How well do first-principles methods describe CoH4C6O3 (P-1)?

Volume: calculated: r²SCAN+rVV10 11.38 Å³/atom | experiment: 12.34 Å³/atom (150 K, diffraction)